Au2GaAsSe4 [I-4, No. 82] | DFT (PBEsol) (remark: doubtful: the gap is so narrow that the bands may be inverted) | m_e* 0.22 m_e
Ti2MnIn [P4/mmm] | DFT (PBEsol) | average volume per atom 15.6 Å^3/atom
PbCd2Se3 [C2/c, No. 15] | r2SCAN meta-GGA | average volume per atom 25.1 Å^3/atom
Ta5Sb [Cmmm] | SevenNet-l3i5 (machine-learned potential) (remark: doubtful: it relaxed to a cell whose proportions differ from the given one's by over 8%) | isotropic shear modulus μ (Hill approximation) 21.37 GPa | Hill-averaged Young's modulus 61.79 GPa | Poisson's ratio (Voigt–Reuss–Hill average) 0.446 | longitudinal sound speed in the polycrystalline material 3.800 km s⁻¹ | transverse acoustic velocity v_T in polycrystalline form 1.186 km s⁻¹ | Debye temperature from elastic constants 151.5 K
SiC [P-4m2, No. 115] | RPA@r2SCAN | ΔH_f 0.58 eV/atom; vs experimental value: SiC (phase not stated): formation enthalpy -65.3 kJ/mol (298 K)
Tl2Te5 [C2/m, No. 12] | DFT (PBEsol) | average volume per atom 32.7 Å^3/atom
In2Al5As4P3 [R3m, No. 160] | N12 | m_h* (harmonic average over directions) 0.277 m_e
Fe2Co2Si [R-3m, No. 166] | HSE06 hybrid DFT | net magnetic moment μ 1.73 μ_B/atom
Hf2S3 [C2/m] | HSE12 | density of states within about 0.2 eV of the Fermi energy 0.312 states/eV per atom
CaZnSi [P-6m2, No. 187] | MACE-MPA-0 (machine-learned potential) | isotropic shear modulus μ (Hill approximation) 37.08 GPa | Hill-averaged Young's modulus 90.48 GPa | c11 137.2 GPa | c12 34.84 GPa | c13 27.86 GPa | c33 63.74 GPa
SrAgAl3Ga3 [P4mm, No. 99], -1.5% biaxial strain in the (100) plane, other dimensions held | PET-OMAD-S (machine-learned potential) | E_strained − E_unstrained 4.238 meV/atom | average in-plane stress (tensile positive) -2.394 GPa
A15 Nb3Ge [Pm-3n, No. 223], -1% biaxial strain in the (111) plane | r2SCAN meta-GGA | average volume per atom 16.9 Å^3/atom; vs experimental value: unstrained Nb3Ge (Pm-3n): volume 17.25 Å³/atom (diffraction)
CsRbH2 [P4/mmm] | PET-MAD-S 1.6 (machine-learned potential) | c44 7.04 GPa | Poisson's ratio (Voigt–Reuss–Hill average) 0.183 | longitudinal sound speed in the polycrystalline material 2.969 km s⁻¹ | transverse acoustic velocity v_T in polycrystalline form 1.849 km s⁻¹ | Debye temperature from elastic constants 205.6 K
SrCoIn [Pnma, No. 62] | DFT (PBEsol) (remark: without LO-TO splitting) | highest phonon wavenumber at q = 0 (without LO–TO splitting) 162 cm^-1
Cd6S2Se3Te [Pm, No. 6], -0.8% uniaxial strain along [001] | GLLB-SC | m_h* (harmonic average over directions) 0.312 m_e
Mg4Sc6HfZr [I4/mmm, No. 139], +2% biaxial strain in the (001) plane | DFT (PBEsol) | density of states within about 0.4 eV of the Fermi energy 1.135 states/eV per atom | E_strained − E_unstrained 3.597 meV/atom | average in-plane stress (tensile positive) 1.291 GPa
CoFePdNi [P2/m, No. 10] | r2SCAN meta-GGA (remark: doubtful: the cell isn't fully relaxed; without LO-TO splitting) | highest phonon wavenumber at q = 0 (without LO–TO splitting) 283 cm^-1
La2PdAl [P4/mmm] | OFR2 | ΔH_f -0.49 eV/atom
Ag3PSe4 [Pmn2_1, No. 31] | PBEsol0 | theoretical lowest direct band-gap energy E_dir 2.147 eV
NbS2 [R-3m, No. 166], +4.5% uniaxial strain along [1-100] | r2SCAN+rVV10 | density of states within about 0.2 eV of the Fermi energy 0.621 states/eV per atom | Fermi velocity averaged over the Fermi surface 4.341 10⁵ m/s
Y2NiPdAs2 [Pmc21] | r2SCAN meta-GGA | density of states within about 0.4 eV of the Fermi energy 0.362 states/eV per atom
Au5Li [P-62m] | DFT (PBEsol) | minimum optical phonon frequency ω_min at the Γ point (imaginary modes negative) 50.86 cm^-1
Y3TiCo8 [R3m], at 5 GPa | OFR2 (remark: doubtful) | theoretical band gap E_g 0.00 eV
HfNbCrN3 [C2/c, No. 15] | r2SCAN meta-GGA | density ρ 9.560 g/cm3 | average distance from each atom to its closest neighbor 2.138 Å | unit-cell edge length a 5.428 Å | lattice parameter b 9.316 Å | c 5.330 Å | conventional unit-cell parameter β 109.6 deg
Sc3CuO [P4/mbm] | DFT-LDA | ΔH_f -1.50 eV/atom
YSc3In2N6 [Amm2, No. 38], -2.4% biaxial strain in the (001) plane | HSE06 hybrid DFT | theoretical lowest direct band-gap energy E_dir 2.007 eV
La2Co2O5 [Pbam] | r2SCAN meta-GGA | ΔH_f -2.53 eV/atom
MnPt4Cd3 [Pmmm], on the lattice of MnPt4Zn3 | DFT (PBEsol) | density of states within about 0.2 eV of the Fermi energy 0.260 states/eV per atom | spin polarization near E_F -7.96 % | largest single-site spin moment (m_max) 3.746 μB
Ga5As2Sb3 [I-4m2] | r2SCAN meta-GGA | theoretical band gap E_g 0.37 eV
ZrPd2Sb [P6_3/mmc, No. 194] | PBEsol+SOC | density of states within about 0.2 eV of the Fermi energy 0.629 states/eV per atom
PdSi4 [Ccce, No. 68] | DFT (PBEsol) (remark: doubtful) | density of states within about 0.2 eV of the Fermi energy 0.193 states/eV per atom
CoNiCuAl2 [P3m1], at 9 GPa | PET-OMat-S (machine-learned potential) | average volume per atom 12.6 Å^3/atom